TaSn3Hf12O32 [C2, #5] by r2SCAN -> K_0 182 GPa
V4C3H [R-3m, #166] by r2SCAN -> K_0 274 GPa
ZrWAl6 [C2/m] by r2SCAN -> K_0 133 GPa
Fe3Ge [Pm-3m] by r2SCAN -> K_0 170 GPa
Ga27As26N [P1, #1] by r2SCAN -> K_0 74 GPa
Fe6MnSi [Cmmm, #65] by r2SCAN -> K_0 163 GPa
NiCaO2 [R-3m, #166] by r2SCAN+U -> K_0 155 GPa
Pt7Pd [Fm-3m, #225] by r2SCAN -> K_0 254 GPa
PtGe64 [R-3m, #166] by r2SCAN -> K_0 70 GPa
Ca8La8Co7Nb8VO48 [P1] by r2SCAN+U -> K_0 159 GPa
MgHf3N4 [C2/m] by r2SCAN -> K_0 246 GPa
ThMn4Al8 [I4/mmm] by r2SCAN -> K_0 95 GPa
PuCdO4 [C2/m, #12] by r2SCAN -> K_0 153 GPa
CrIn3F6 [R-3, #148] by r2SCAN+U -> K_0 25 GPa
zircon-type yttrium orthovanadate by r2SCAN+U -> K_0 139 GPa [experimental value: bulk modulus 130 GPa (powder, high-pressure X-ray diffraction in nitrogen)]
Os2PbO6 [P-31m, #162] by r2SCAN -> K_0 103 GPa
Mg2AgGa3 [Pmm2] by r2SCAN -> K_0 65 GPa
Pd2Ca5 [C2/c, #15] by r2SCAN -> K_0 32 GPa
CuYBaTe3 [Cmcm, #63] by r2SCAN -> K_0 39 GPa
In3PtK [Pnma, #62] by r2SCAN+rVV10 -> K_0 49 GPa
dichromium carbide (Cr2C) [Pnnm, #58] by r2SCAN -> K_0 127 GPa
AgZnGaTe3 [C2221] by r2SCAN+rVV10 -> K_0 50 GPa
NiEuN [Pnma, #62] by r2SCAN -> K_0 93 GPa
GaAsSe [Pbam, #55] by r2SCAN+rVV10 -> K_0 26 GPa
elpasolite SmNaRb2F6 by r2SCAN -> K_0 39 GPa
BeZnGe2N4 [I-4, #82] by r2SCAN -> K_0 197 GPa
Tc2Ba3O8 [R-3m, #166] by r2SCAN -> K_0 75 GPa
Mg17Ba2 [R-3m, #166] by r2SCAN -> K_0 32 GPa
NbMg2N3 [P21/c, #14] by r2SCAN -> K_0 169 GPa
NiCu3Cs2F10 [P-1, #2] by r2SCAN+U -> K_0 46 GPa
AgZn18W17N36 [P-6m2] by r2SCAN -> K_0 271 GPa
ZrNdSb [I4/mmm, #139] by PBEsol -> K_0 85 GPa